Calculated properties

Crystal, Space group, System, measured, Theory, Remark, Volume [Å³ per atom]
tetragonal NbPd4, I4/m, -, -, DFT-PBEsol, -, 14.9
tetragonal InLu2OSc, P4/mmm, -, -, OFR2, -, 18.7
tetragonal GeLaRu, P4/nmm, -, -, DFT-PBEsol, -, 21.4
InGa2N2As, P3m1, at 5 GPa, -, vdW-DF-cx, -, 16.0
HfZnAl2, Cmmm, -, -, DFT-PBEsol, -, 16.2
Sr2Ca4Te5Se, C2/m, -, -, DFT-r2SCAN, -, 33.1
rhombohedral BaCdO6Se2, R-3, -, "BaCdO6Se2 (Pnma): volume 16.10 Å³/atom (273 K, diffraction)", DFT (LDA), -, 15.7
tetragonal AgGeLiTe4Zn, I-4, -, -, DFT-HSE06, -, 30.1
zinc-blende BeS, F-43m, -1% biaxial strain in the (111) plane, -, PET-OMat-S (machine-learned potential), -, 14.3
In7As2Sb5, R3m, -, -, DFT-PBEsol, -, 32.8
cubic AuIrV6, Pm-3, -, -, DFT-r2SCAN, -, 13.8
monoclinic Br6MgTh, C2/m, -, -, HSE06+D3(BJ), -, 31.3
monoclinic Se4Sn2Te2Ti, C2/m, -, -, HSE06+D3(BJ), doubtful: it relaxed to a cell whose proportions differ from the given one's by over 8%, 24.9
Ti2V2Ir, I4/mmm, -, -, DFT-PBEsol, -, 14.1
WNiCuAl, F-43m, -, -, DFT (LDA), -, 12.5
hexagonal B4TaTi, P6/mmm, -, -, r²SCAN+rVV10, -, 8.8
HfCdGa2, P4/mmm, -, -, optB88-vdW, -, 18.6
orthorhombic ordered Cd0.4Zn0.6S0.6Se0.4, Imm2, +2% biaxial strain in the (010) plane, -, r²SCAN+D3(BJ)-ATM, -, 23.3
orthorhombic Ag2CaGeS4, I222, -, -, DFT (LDA), -, 20.3
Rb2CaMgF6, Fm-3m, -, -, DFT-r2SCAN, -, 15.2
tetragonal In2LiSbTe2, I-4m2, +1.5% biaxial strain in the (110) plane, -, DFT-r2SCAN, -, 34.4
orthorhombic Cd4PbSe5, Imm2, -, -, PET-MAD-S 1.6 (machine-learned potential), -, 30.8
orthorhombic BN, Fmm2, -1% biaxial strain in the (010) plane, unstrained BN (F-43m): volume 5.91 Å³/atom (diffraction), r²SCAN+rVV10, -, 8.7
rock-salt SrSe, Fm-3m, -, volume 30.23 Å³/atom (diffraction), MS0, -, 31.2